Task: estimate the hybrid DFT (HSE06) result for C54 TiGe2 (space group Fddd) (+1% biaxial strain in the (100) plane) (remark: without LO-TO splitting).
Answer: highest optical phonon frequency at Γ 306 cm^-1

Task: estimate the vdW-DF2 result for LiAgAl2S4 (space group No. 121).
Answer: electron effective mass m* 0.29 m_0

Q: What does DFT-PBEsol give for TiIn3 (space group No. 139)?
A: The minimum optical phonon frequency ω_min at the Γ point (imaginary modes negative) is 82.79 cm^-1.

Task: estimate the MACE-MPA-0 (machine-learned potential) result for Nb2Mn3Ge (space group No. 166).
Answer: mean atomic volume 13.7 Å³/atom

Task: estimate the HSE06+D3 result for sulfur (S) (space group No. 20) (-1.5% biaxial strain in the (001) plane).
Answer: maximum distance from S to its first-shell neighbors 2.003 Å and out-of-plane strain ε_⊥ for the (001) orientation 0.476 %

Q: What does rMS-RPBEl give for Nb4CuGaC2 (space group P-6m2) (remark: doubtful: it includes the strain energy of another functional's geometry)?
A: The formation energy per atom is -0.43 eV/atom.

Q: What does DFT (r2SCAN) give for RbSrIrH6 (space group No. 216) (remark: without LO-TO splitting)?
A: The highest optical phonon frequency at Γ is 2026 cm^-1.

Task: estimate the r2SCANh result for BaSrAg2Te2F2 (space group P4mm).
Answer: computed smallest valence-to-conduction band gap at the same k-point 2.456 eV

Q: What does r2SCAN+rVV10 give for WTlOI4 (space group No. 12)?
A: The mass density is 7.013 g/cm^3, the average nearest-neighbour interatomic distance is 2.601 Å, the lattice parameter along the a axis is 14.29 Å, the unit-cell edge length b is 3.817 Å, the c lattice constant is 8.299 Å and the β (conventional cell) is 107.5 deg.

Task: estimate the DFT (r2SCAN) result for NaLa2RbTe4 (space group No. 10) (remark: doubtful).
Answer: electron effective mass m* 0.59 m_0

Task: estimate the DFT (r2SCAN) result for Sc3Zr (space group No. 123).
Answer: mass density 3.838 g/cm^3, average nearest-neighbour interatomic distance 3.209 Å, lattice parameter along the a axis 3.246 Å, c lattice constant 9.282 Å and mean Sc-site bond distance (CN = 12) 3.274 Å

Q: What does DFT (r2SCAN) give for MgZnHgO3 (space group No. 10) (-1% uniaxial strain along [001]) (remark: without LO-TO splitting)?
A: The highest optical phonon frequency at Γ is 690 cm^-1.

Measurements on SrAl2O4 (P21) find an optical gap of 6.5 eV (onset of fundamental absorption in VUV spectra).
Q: What does rev-vdW-DF2 give for strontium aluminate (SrAl2O4) (space group No. 5)?
A: The computed smallest valence-to-conduction band gap at the same k-point is 4.354 eV.

Task: estimate the B3LYP result for kesterite Ag2ZnSnTe4.
Answer: mean atomic volume 34.4 Å³/atom

Task: estimate the PBE0 result for Au2CdSiTe4 (space group I-42m) (on the lattice of Au2ZnSiTe4).
Answer: computed smallest valence-to-conduction band gap at the same k-point 1.123 eV

Task: estimate the MACE-MPA-0+D3(BJ) (machine-learned potential) result for Sr3Bi2Se6 (space group No. 166).
Answer: incompressibility 43 GPa

Q: What does hybrid DFT (HSE06) give for Cd5Zn (space group P-6m2)?
A: The mean atomic volume is 21.0 Å³/atom.

Q: What does DFT (r2SCAN) give for Cu2Si (space group No. 225)?
A: The D(E) averaged from about 0.2 eV below to about 0.2 eV above E_F is 0.355 states/eV per atom and the mean Fermi velocity ⟨v_F⟩ is 10.99 10⁵ m/s.

Task: estimate the hybrid DFT (HSE06) result for AlGaS2Te (space group No. 9) (remark: doubtful).
Answer: hole conductivity effective mass (directional harmonic mean) 1.713 m_0

Q: What does r2SCAN+D3(BJ) give for NbMoSe3Te (space group No. 156) (-1% biaxial strain in the (0001) plane)?
A: The out-of-plane strain ε_⊥ for the (0001) orientation is 0.452 %.

Measurements on CdSe (P63mc) find a volume of 28.05 Å³/atom (diffraction).
Q: What does PET-MAD-S 1.6 (machine-learned potential) give for rock-salt cadmium selenide?
A: The mean atomic volume is 22.9 Å³/atom.

Task: estimate the rev-vdW-DF2 result for BaAg2Si2 (space group No. 139) (on the lattice of BaAg2Ge2).
Answer: D(E) averaged from about 0.2 eV below to about 0.2 eV above E_F 0.370 states/eV per atom

Task: estimate the DFT (LDA) result for Hf4ZrS9Te (space group P3m1).
Answer: D(E) averaged from about 0.4 eV below to about 0.4 eV above E_F 0.185 states/eV per atom

Task: estimate the DFT (r2SCAN) result for Ga4PAsSb2 (space group No. 156).
Answer: mean atomic volume 25.1 Å³/atom

Q: What does PET-MAD-S 1.6 (machine-learned potential) give for CsAgTe (space group No. 187)?
A: The formation energy per atom is -0.80 eV/atom.

As measured, unstrained AlN (phase not stated) has a refractive index of 2.2 (visible light).
Q: What does HSE06+BSE give for AlN (space group Fm-3m) (-1.5% biaxial strain in the (111) plane, other dimensions held)?
A: The refractive index n at 589 nm with electron-hole interaction is 2.352.

Q: What does PET-OMat-S (machine-learned potential) give for CsH2N (space group No. 11)?
A: The mean atomic volume is 19.0 Å³/atom.

Q: What does DFT (r2SCAN) give for ordered Rb2S0.5Se0.5 (space group No. 123)?
A: The mass density is 3.035 g/cm^3, the average nearest-neighbour interatomic distance is 3.406 Å, the lattice parameter along the a axis is 5.592 Å, the c lattice constant is 7.924 Å and the mean Rb-site bond distance (CN = 10) is 3.745 Å.

Task: estimate the PET-OMat-S (machine-learned potential) result for HfMnIrRh (space group No. 216).
Answer: Voigt–Reuss–Hill shear modulus 55.94 GPa, Young's modulus E in the Hill approximation 151.9 GPa, elastic stiffness constant C11 212.3 GPa, elastic stiffness constant C12 161.7 GPa, elastic stiffness constant C44 94.39 GPa and ν_VRH 0.358

Task: estimate the DFT-PBEsol result for Cu3Al5 (space group No. 38).
Answer: D(E) averaged from about 0.2 eV below to about 0.2 eV above E_F 0.324 states/eV per atom

Task: estimate the r2SCAN+D3(BJ)-ATM result for Ba2HfPtO6 (space group No. 225).
Answer: formation energy per atom -2.74 eV/atom

Q: What does DD-r2SCANH give for Hf3TiRh4P4 (space group P-43m) (on the lattice of Hf3TiRh4As4)?
A: The computed smallest valence-to-conduction band gap at the same k-point is 1.429 eV.